When AlTe (Fm$\bar{3}$m) is calculated with MS-PBEl, the density of states within about 0.2 eV of the Fermi level is 0.428 states/eV per atom and the mean Fermi velocity is 10.21 10⁵ m/s. When PtAu$_2$Zn$_3$ (P4/mmm) (on the lattice of NiAu2Zn3) is calculated with DFT (r2SCAN), the density of states within about 0.2 eV of the Fermi level is 0.294 states/eV per atom. When Ta$_3$MoSi$_2$C$_2$ (P3m1) (on the lattice of Ta3MoGa2C2) is calculated with DFT (r2SCAN), the density of states within about 0.2 eV of the Fermi level is 0.485 states/eV per atom. When Mo$_3$C$_2$ (C2/m) is calculated with HISS+SOC, the density of states within about 0.2 eV of the Fermi level is 0.418 states/eV per atom. We ran DFT-PBEsol on Ir$_2$RhAl$_3$ (Cmmm) (-1% biaxial strain in the (001) plane) (remark: doubtful: the average over energy may be far from the value at the Fermi level itself, and can even change the other way) and found that its density of states within about 0.2 eV of the Fermi level is 0.304 states/eV per atom. We ran hybrid DFT (HSE06) on LaNiRuGe$_2$ (I$\bar{4}$m2) and found that its density of states within about 0.2 eV of the Fermi level is 0.301 states/eV per atom, its shear modulus (Hill average) is 77.26 GPa, its Young's modulus (Hill average) is 191.7 GPa, its elastic constant C11 is 229.6 GPa, its elastic constant C12 is 88.30 GPa and its elastic constant C13 is 83.52 GPa. We ran hybrid DFT (HSE06) on TaNbTi$_2$C$_2$ (P3m1) and found that its density of states within about 0.2 eV of the Fermi level is 0.787 states/eV per atom. When Cd$_2$Zn$_3$Al (R$\bar{3}$m) (on the lattice of Mg2Zn3Al) is calculated with vdW-DF-cx, the density of states within about 0.2 eV of the Fermi level is 0.336 states/eV per atom. We ran BEEF-vdW on TaCoRh (C2/m) (-1% biaxial strain in the (001) plane) and found that its density of states within about 0.2 eV of the Fermi level is 0.777 states/eV per atom, its energy relative to the unstrained cell is 3.777 meV/atom and its mean in-plane stress, positive in tension is -4.182 GPa. We ran MS0 on InPd$_2$Cu (Fm$\bar{3}$m) and found that its density of states within about 0.2 eV of the Fermi level is 0.405 states/eV per atom and its mean Fermi velocity is 8.037 10⁵ m/s. When NbVW$_2$ (Cmmm) is calculated with DFT (r2SCAN), the density of states within about 0.2 eV of the Fermi level is 0.723 states/eV per atom, the mean Fermi velocity is 5.310 10⁵ m/s, the Drude plasma energy (mean over directions) is 6.991 eV and the resistivity times mean free path, ρλ (mean over directions) is 7.158 10⁻¹⁶ Ω m². When InSbSe$_4$ (C2/m) is calculated with DFT-PBEsol, the density of states within about 0.2 eV of the Fermi level is 0.386 states/eV per atom, the shear modulus (Hill average) is 13.15 GPa, the Young's modulus (Hill average) is 35.87 GPa, the Poisson's ratio (Hill average) is 0.364, the longitudinal speed of sound in a polycrystal is 3.123 km/s and the transverse speed of sound in a polycrystal is 1.446 km/s. When Ag$_3$Sb (Pmmn) (+0.75% biaxial strain in the (010) plane) is calculated with DFT (r2SCAN), the density of states within about 0.2 eV of the Fermi level is 0.189 states/eV per atom, the energy relative to the unstrained cell is 0.656 meV/atom and the mean in-plane stress, positive in tension is 0.767 GPa. We ran optB88-vdW on Hf$_3$TaN$_4$ (P4/mmm) and found that its density of states within about 0.2 eV of the Fermi level is 0.312 states/eV per atom. We ran hybrid DFT (HSE06) on SrMgIrGa (R3m) (on the lattice of SrMgNiGa) and found that its density of states within about 0.2 eV of the Fermi level is 0.495 states/eV per atom. We ran DFT-PBEsol on Ta$_2$AlC (R3m) and found that its density of states within about 0.2 eV of the Fermi level is 0.335 states/eV per atom, its mean Fermi velocity is 5.636 10⁵ m/s, its shear modulus (Hill average) is 130.5 GPa, its Young's modulus (Hill average) is 323.4 GPa, its elastic constant C11 is 372.0 GPa and its elastic constant C12 is 121.5 GPa. As measured, Ta2AlC (211 MAX phase, P63/mmc) has a shear modulus of 121 GPa. As measured, Ta2AlC (P63/mmc) has a Young's modulus of 292 GPa (polycrystal, experiment). When BaYZn2Ge2 (P-3m1) (on the lattice of BaCaZn2Ge2) is calculated with AM05, the density of states within about 0.2 eV of the Fermi level is 0.665 states/eV per atom. When Ni2TiAl (Fm-3m) is calculated with DFT (LDA), the density of states within about 0.2 eV of the Fermi level is 0.845 states/eV per atom and the mean Fermi velocity is 3.063 10⁵ m/s. We ran AM05 on CuAu$_2$AsSe$_4$ (I$\bar{4}$2m) and found that its density of states within about 0.2 eV of the Fermi level is 0.511 states/eV per atom. When TiTaCoAl$_5$ (P4/mmm) (on the lattice of TiTaNbAl5) is calculated with DFT-PBEsol, the density of states within about 0.2 eV of the Fermi level is 0.761 states/eV per atom, the spin polarisation near the Fermi level is -7.56 % and the largest spin moment on one atom is 1.377 μB. When ZrAuCu$_4$ (F$\bar{4}$3m) (+1.6% biaxial strain in the (111) plane) is calculated with DFT (LDA), the density of states within about 0.2 eV of the Fermi level is 0.555 states/eV per atom. When GeV$_2$C$_2$Sn (P3m1) is calculated with DFT (LDA) (remark: doubtful: the cells may be in different spin or electronic states, so their differences needn't come from the stated change), the density of states within about 0.2 eV of the Fermi level is 0.911 states/eV per atom, the spin polarisation near the Fermi level is -16.35 % and the largest spin moment on one atom is 0.947 μB. We ran HISS on La$_5$C (R$\bar{3}$m) and found that its density of states within about 0.2 eV of the Fermi level is 0.762 states/eV per atom. We ran HSEsol on WTi3Si4 (Pmm2) and found that its density of states within about 0.2 eV of the Fermi level is 0.327 states/eV per atom.